ordered TiMoSe2.5Te1.5 (P3m1), (0001)-plane biaxial strain: +1%
functional: vdW-DF3-opt1
electronic density of states near the Fermi level (within about 0.4 eV): 0.414 states/eV per atom
strain energy E_s: 1.913 meV/atom
average in-plane normal stress (+ tensile, − compressive): 1.318 GPa

chalcopyrite AgAlSe2, at 0.5 GPa
functional: HSE06
calculated minimum direct band gap: 2.337 eV
experiment: AgAlSe2 (I-42d) at ambient pressure: band gap 2.55 eV

Ta2FeCoPt4 (Cmmm), on the lattice of Ta2FeCoNi4
functional: EAM (force field)
lowest zone-centre optic mode frequency (negative when imaginary): 68.55 cm⁻¹

GaAl2B2P5 (R3m)
functional: HSE06
calculated minimum direct band gap: 1.717 eV

Pt (Fm-3m), +2.25% biaxial strain in the (111) plane, other dimensions held
functional: r²SCAN
remark: doubtful: the average over energy may be far from the value at the Fermi level itself, and can even change the other way
electronic density of states near the Fermi level (within about 0.2 eV): 1.831 states/eV per atom

La2ZnSn (Pmm2)
functional: SOGGA
remark: doubtful: it relaxed to a cell whose proportions differ from the given one's by over 8%
V/N: 26.1 Å^3/atom

AlB2 (P6/mmm)
functional: r²SCAN
V/N: 8.4 Å^3/atom

Sc2Pd2HgAu (Amm2)
functional: r²SCAN
lowest zone-centre optic mode frequency (negative when imaginary): 38.33 cm⁻¹